DFT results

We ran GFN1-xTB (tight binding) on Sn5Ge4C [R3m] and found that its cell volume per atom is 24.9 Å³ per atom.
When CaNi$_{4}$C [P6/mmm] is calculated with DFT-PBE, the enthalpy of formation is -0.13 eV per atom.
When ScGaN$_{2}$ [R-3m] is calculated with PET-OMAD-S (machine-learned potential), the energy difference ΔE with respect to the P-3m1 ordered configuration is 2.419 meV per atom.
When Mo$_{2}$SSe$_{3}$ [P3m1] is calculated with rSCAN, the electron effective mass m* is 0.71 mₑ.
When Cd2CaN2 [I4/mmm] is calculated with MACE-MPA-0 (machine-learned potential), the B$_{0}$ is 65 GPa.
We ran PET-OMat-S (machine-learned potential) on FePt$_{2}$Ni$_{5}$ [P4/mmm] (-1.5% biaxial strain in the (001) plane) and found that its strain energy E$_{s}$ is 4.113 meV per atom and its mean in-plane normal stress in the tension-positive convention is -3.576 GPa.
When MgCdZn$_{2}$O$_{4}$ [P3m1] (-0.75% biaxial strain in the (0001) plane) is calculated with MACE-MPA-0 (machine-learned potential), the cell volume per atom is 13.3 Å³ per atom.
When 3R-MoSSe [R3m] (+3% uniaxial strain along [11-20], other dimensions held) is calculated with PBE+D3(BJ), the strain energy E$_{s}$ is 9.605 meV per atom and the uniaxial normal stress (compression negative) is 5.595 GPa.
We ran GLLB-SC on Cd$_{3}$ZnTe$_{2}$Se$_{2}$ [Amm2] (-3.6% uniaxial strain along [001]) and found that its electron effective mass m* is 0.09 mₑ.
We ran DFT-PBEsol on RhPtNi$_{3}$Al$_{10}$ [Pm] and found that its average DOS within approximately ±0.4 eV of the Fermi level is 0.401 states/eV per atom.
We ran DFT-PBEsol on BaPbZr$_{2}$O$_{6}$ [P4/mmm] and found that its cell volume per atom is 14.4 Å³ per atom.
We ran LAK on alpha-quartz GeO$_{2}$ [P3$_{2}$21] and found that its cell volume per atom is 13.7 Å³ per atom. In the lab, GeO2 (P3221) shows a volume of 13.53 Å³/atom (diffraction).
We ran DFT-PBE on NaSr$_{2}$O$_{6}$Br [Fm-3m] (remark: doubtful) and found that its directional harmonic mean hole mass ⟨1/m$_{h}$*⟩⁻¹ is 1.436 mₑ.
We ran DFT-PBE on MgGa$_{2}$P$_{2}$ [R-3m] and found that its elastic modulus C$_{33}$ is 131.8 GPa and its elastic modulus C$_{44}$ is 32.91 GPa.
When MgHgTe$_{2}$ [R3m] is calculated with DFT-r2SCAN (remark: without LO-TO splitting), the highest-frequency Γ mode without LO–TO splitting is 243 cm-1.
When La$_{2}$Ni$_{4}$Ge$_{3}$P [P4mm] is calculated with DFT-PBE, the cell volume per atom is 17.0 Å³ per atom.
When Ga$_{3}$NSe$_{3}$ [P-62m] (at 3 GPa) is calculated with vdW-DF-cx, the directional harmonic mean hole mass ⟨1/m$_{h}$*⟩⁻¹ is 0.916 mₑ.
We ran DFT-r2SCAN on YbSi [Cmcm] and found that its maximum first-shell bond length around silicon is 2.425 angstrom.
When CGeSi$_{4}$ [Imm2] is calculated with GFN1-xTB (tight binding), the cell volume per atom is 18.1 Å³ per atom.
We ran DFT (LDA) on TiSi [Cmmm] and found that its average DOS within approximately ±0.2 eV of the Fermi level is 0.598 states/eV per atom.
We ran PBE0@PBE on zinc-blende GaP [F-43m] and found that its computed minimum direct band gap is 3.425 eV. In the lab, it shows a smallest direct gap of 2.76 eV (E0 transition).
We ran DFT-PBEsol on Cu$_{4}$BN$_{2}$Cl [P4/mmm] and found that its crystal density is 5.775 g/cm³, its average nearest-neighbor distance is 1.863 angstrom, its lattice parameter a is 3.923 angstrom, its cell parameter along the c axis is 6.136 angstrom and its avg. NN distance at the Cu site (2 neighbors) is 2.010 angstrom.
We ran DFT-PBE on CdZnTe2 [P3m1] and found that its computed band gap E$_{g}$ is 0.66 eV.
We ran GFN1-xTB (tight binding) on TiO$_{2}$ [Pnma] (-1.5% biaxial strain in the (001) plane) (remark: doubtful: it relaxed to a cell whose proportions differ from the given one's by over 8%) and found that its strain energy E$_{s}$ is 1.047 meV per atom and its mean in-plane normal stress in the tension-positive convention is -0.678 GPa.
When zinc-blende FeN [F-43m] is calculated with DFT-r2SCAN, the cell volume per atom is 9.3 Å³ per atom. Measurements on it find a volume of 9.99 Å³/atom (diffraction).
We ran DFT-PBE on NaAlSi [P4/nmm] (+1% biaxial strain in the (110) plane, other dimensions held) and found that its lowest zone-center optical phonon frequency (negative if imaginary) is 95.33 cm-1.
We ran MACE-MPA-0 (machine-learned potential) on KRbAu$_{2}$ [Fm-3m] (remark: without LO-TO splitting) and found that its highest-frequency Γ mode without LO–TO splitting is 96 cm-1.
We ran DFT-PBE on wurtzite ZnO [P63mc] (+1.5% biaxial strain in the (11-20) plane) and found that its lattice parameter a is 3.312 angstrom, its cell parameter along the c axis is 5.386 angstrom, its crystal density is 5.367 g/cm³, its average nearest-neighbor distance is 2.012 angstrom, its smallest first-neighbour distance of zinc is 2.012 angstrom and its maximum first-shell bond length around zinc is 2.023 angstrom. Experiment gives unstrained ZnO (wurtzite, P63mc) a = 3.251, c = 5.208 Å (ceramic, synchrotron powder XRD). Experiment gives unstrained ZnO (zincite, P63mc) a density of 5.68 g/cm³ (from specific gravity).
When Ag$_{6}$InSn [Pmm2] is calculated with PET-OMat-S (machine-learned potential), the lowest zone-center optical phonon frequency (negative if imaginary) is 43.50 cm-1.
We ran GFN1-xTB (tight binding) on NbTi$_{3}$O$_{8}$ [C2/m] (-2.4% biaxial strain in the (001) plane) and found that its cell volume per atom is 9.2 Å³ per atom.
When Ca$_{3}$Sr [Pm-3m] is calculated with MACE-MPA-0 (machine-learned potential), the longitudinal sound speed in the polycrystalline material is 3.611 km s⁻¹, the S-wave velocity of the polycrystalline material is 1.886 km s⁻¹ and the elastic Debye temperature θ$_{D}$ is 176.0 K.
When Sn$_{3}$Si [P3m1] is calculated with PET-MAD-S 1.6 (machine-learned potential), the enthalpy of formation is 0.13 eV per atom.